- orthorhombic perovskite SrNbO$_{3}$: r2SCAN+rVV10 density 5.85 g/cm³, energy above competing phases -7 meV/atom, cohesive energy 6.61 eV/atom, states at Fermi level 0.26 per eV per atom
- 312 MAX phase Ti$_{3}$GeC$_{2}$: isotropic Eliashberg theory in r2SCAN superconducting temperature by isotropic Eliashberg theory 0.0 K
- KZnBe$_{3}$F$_{9}$ (space group P$\bar{6}$c2): r2SCAN+rVV10 bulk modulus 56 GPa
- MgAl$_{2}$S$_{4}$ (space group Pnma): HSE06 computed least direct gap 4.07 eV; vs experiment: optical gap 4.33 eV (at 13 K, by optical absorption, on a single crystal)